In the lab, BeSe (zincblende, F-43m) shows a smallest direct gap of 5.5 eV (direct gap at zone centre). PBEsol0 predicts that beryllium selenide (BeSe) (P42/mnm, tetragonal) has a calculated Eg^dir of 4.928 eV. r²SCAN gives Mo2IrRh (P4/mmm) (+0.8% biaxial strain in the (001) plane) (remark: without LO-TO splitting) a highest optical phonon frequency at Γ of 195 cm⁻¹. PET-OMat-S (machine-learned potential) gives Ti2TaAlC2 (P63mc) a Hill-averaged shear modulus GH of 125.9 GPa, a Hill-averaged Young's modulus of 303.3 GPa, an elastic stiffness constant C11 of 338.2 GPa, an elastic stiffness constant C12 of 83.70 GPa, an elastic stiffness constant C13 of 93.55 GPa and an elastic stiffness constant C33 of 324.1 GPa. HSE predicts that Mg2In3GaO8 (R-3m) (-2.4% biaxial strain in the (11-20) plane) has a calculated band gap Eg of 3.8 eV. r²SCAN gives Li2TaNbO6 (P1) a Γ-point frequency of the computational cell's topmost phonon branch of 791.5 cm⁻¹ and a ΔH_mix relative to LiTaO3 (P-1) and LiNbO3 (P-1) of 0.793 meV/atom. In experiments on HfSi (Pnma), the volume is 16.97 Å³/atom (diffraction). SevenNet-l3i5 (machine-learned potential) predicts that hafnium monosilicide (HfSi) (F-43m, cubic) has an atomic volume of 28 Å3/atom. HSE gives AlV3O6 (aluminum vanadium oxide) (R3, rhombohedral) (remark: not the ground state) a ΔEf of -2.8 eV/atom. TASK gives PbMn2I6 (lead manganese iodide) (C2/m, monoclinic) a maximum site-projected spin moment of 4.605 μB. HSE predicts that L12 Pd3Ti (-0.75% isotropic strain within the (111) plane) has a calculated band gap Eg of 0.0 eV. HSE predicts that ZrTi2AlB (zirconium titanium aluminum boride) (P4/mmm, tetragonal) has a lowest zone-center optical phonon frequency (negative if imaginary) of 169.2 cm⁻¹. HSE gives dicobalt silicide (Co2Si) (Fm-3m, cubic) (+1% isotropic strain within the (001) plane) a lowest zone-center optical phonon frequency (negative if imaginary) of 273.9 cm⁻¹. GGA-PBEsol gives Al4Ga2N3As3 (Cm, monoclinic) (+1.6% uniaxial deformation along [100], cell otherwise fixed) (remark: without LO-TO splitting) a highest optical phonon frequency at Γ of 662 cm⁻¹. In the lab, CdSnO3 (Pnma) shows a band gap of 3.0 eV (powder). HSE gives CdSnO3 (Cmcm) a calculated Eg^dir of 2.492 eV. SevenNet-l3i5 (machine-learned potential) predicts that Ca4SnAs7 (calcium tin arsenide) (Cm, monoclinic) has a Γ-point frequency of the computational cell's topmost phonon branch of 199.9 cm⁻¹ and a ΔH_mix relative to CaSn2 (Cmcm) and CaAs2 (Cmcm) of -7.265 meV/atom. HSE predicts that Y2Cu2Te (yttrium copper telluride) (P-6m2, hexagonal) has a calculated band gap Eg of 0.0 eV. HSE06+D3(BJ) predicts that Ta2MoVS8 (tantalum molybdenum vanadium sulfide) (Pmm2, orthorhombic) has a ΔEf of -1.2 eV/atom. r²SCAN gives SrHOI (P63mc, hexagonal) a unit-cell edge length a of 4.277 Å, a unit cell dimension c of 11.51 Å, a density of 4.216 g/cm^3, an avg. NN distance rNN of 1.895 Å, a d_min(I–first shell) of 3.107 Å and a maximum first-shell I–neighbour separation r_max of 3.811 Å. HSE gives intermetallic Nb5Pd (Cmmm, orthorhombic) (remark: without LO-TO splitting) a highest optical phonon frequency at Γ of 239 cm⁻¹. PBEsol+DMFT predicts that titanium dioxide (TiO2) (Fd-3m, cubic) has a highest long-lived on-site d-electron moment in the paramagnetic (PM) phase of 0.025 μB and a largest instantaneous d-shell magnetic moment of 1.192 μB. GGA-PBEsol gives AgCuCdSnTe4 (I-4) (remark: without LO-TO splitting) a highest optical phonon frequency at Γ of 181 cm⁻¹. GW (G₀W₀@PBE) predicts that bromosilane (SiH3Br) (Cmc21, orthorhombic) has a calculated Eg^dir of 7.669 eV. EAM (force field) gives MoSi2-type Ti2Pd (I4/mmm) (remark: without LO-TO splitting) a highest optical phonon frequency at Γ of 252 cm⁻¹. r²SCAN gives rutile GeO2 (P42/mnm) (-1% uniaxial strain along [001]) an energy difference ΔE with respect to the unstrained lattice of 1.441 meV/atom and a uniaxial stress (tension positive) of -4.716 GPa. r²SCAN gives Li3LaAs2 (lithium lanthanum arsenide) (P-3m1, trigonal) an atomic volume of 19 Å3/atom.